DFT-r2SCAN run on MgLiNa2H5 in Cmc21 finished: energy above hull = 58 meV/atom, cohesive energy = 2.18 eV/atom, density = 1.30 g/cm³
DFT-r2SCAN run on Cu2V2O7 in C2/c finished: gap slope with pressure = -64.6 meV/GPa, calculated gap slope with log volume = 1.12 eV, calculated least direct gap slope with log volume = -0.07 eV, log moment slope with log volume = -0.15, hydrostatic bulk modulus = 17.4 GPa; vs measured: bulk modulus 53.9 GPa (single crystal, single-crystal X-ray diffraction in helium)
DFT-r2SCAN run on GaIr2Sr2Si in P4mm finished: mean Bader basin volume (Sr) = 22.6 Å³, mean Bader basin volume (Ir) = 22.9 Å³, mean Bader basin volume (Ga) = 26.0 Å³, mean Bader basin volume (Si) = 22.3 Å³
DFT-r2SCAN run on Al5GaBa5 in P-6m2 finished: states at the Fermi level per eV per atom of its element (Ba 5d) = 0.45, states at the Fermi level per eV per atom of its element (Ga 4s) = 0.006, states at the Fermi level per eV per atom of its element (Ga 4p) = 1.08, states at the Fermi level per eV per atom of its element (Al 3p) = 0.31
DFT-r2SCAN run on Sc2La2SrO7 in I4/mmm finished: electron density of states mass = 1.1 m_e, effective density of conduction states at 300 K = 2.8e+19 per cm³, distance to the next conduction band = 0.55 eV, hole mass = 2.8 m_e, hole density of states mass = 7.2 m_e, effective density of valence states at 300 K = 4.8e+20 per cm³
DFT-r2SCAN run on Pt3RhCo4 in C2/m finished: site moments (Rh) = 0.61 μB
DFT-r2SCAN run on PdAg2Tl2O6 in C2/m finished: mean Bader basin volume (Tl) = 16.7 Å³, mean Bader basin volume (Ag) = 23.6 Å³, mean Bader basin volume (Pd) = 10.7 Å³, mean Bader basin volume (O) = 13.1 Å³
DFT-r2SCAN run on Fe3Ti3Ge2Si in P-62m finished: elastic constant (C11) = 266 GPa, elastic constant (C12) = 81.1 GPa, elastic constant (C13) = 114 GPa, elastic constant (C33) = 192 GPa, elastic constant (C44) = 129 GPa
r2SCAN+U run on Mo3Fe2O8 in Cmc21 finished: Curie Weiss temperature = -37 K; vs measured: Mo3Fe2O8 (P63mc): Curie-Weiss temperature -75 K (along c)
DFT-r2SCAN run on ZnAuCa in Imm2 finished: unscreened plasma energy of free electrons = 5.00 eV, least unscreened plasma energy over polarisations = 3.79 eV, lowest plasmon = 10.24 eV, plasmonic quality −ε1/ε2 at 633 nm = 0.47, sunlight absorbed by an opaque piece = 33 %, daylight through a 10 nm film = 28 %
DFT-r2SCAN run on Co6PaSi4 in P-6m2 finished: electrons per atom (filled shells, Pa 6d) = 3.5, band centre from the Fermi level (filled shells, Pa 6d) = -3.71 eV, electrons per atom (filled shells, Pa 5f) = 1.7, band centre from the Fermi level (filled shells, Pa 5f) = -1.75 eV, electrons per atom (filled shells, Co 3d) = 8.0, band centre from the Fermi level (filled shells, Co 3d) = -2.12 eV
DFT-r2SCAN run on ZrHf2N in Pnna finished: resistivity times mean free path along worst axis = 72.3 ×10⁻¹⁶ Ω m²